Within OFR2, Ni2NbHf3 [Fmm2] is found to have an atomic volume of 17 Å³/atom.
LiRhS2 [P-3m1] was studied in B1WC, where its computed VBM–CBM gap equals 1.9 eV.
Within DFT-LDA, silver aluminum telluride (AgAlTe2) [R-3m] is found to have a formation energy per atom of -0.2 eV atom⁻¹.
Ga2CuAgSe4 [I-42m] was studied in BEEF-vdW, where its atomic volume equals 25 Å³/atom.
Within hybrid DFT (HSE06), MoTi3Si2 [Cmmm] is found to have a lowest zone-center optical phonon frequency (negative if imaginary) of 181.0 1/cm.
MgLa2Ca [P4/mmm] was studied in DFT (PBEsol), where its lowest zone-center optical phonon frequency (negative if imaginary) equals 70.93 1/cm, its e-ph resistivity at room temperature (I ∥ ab) equals 63.09 μΩ cm, its phonon-limited electrical resistivity ρ_c at room temperature equals 72.95 μΩ cm, its EPC constant λ equals 0.428 and its electron mean free path (EMFP) at room temperature equals 3.670 nm.
Zn3Ti [P6_3/mmc] was studied in AM05, where its atomic volume equals 14 Å³/atom. Experimentally, Zn3Ti (Pm-3m) has a volume of 15.20 Å³/atom (diffraction).
Within GFN1-xTB (tight binding), SiGe9 [I-4m2] is found to have an atomic volume of 24 Å³/atom.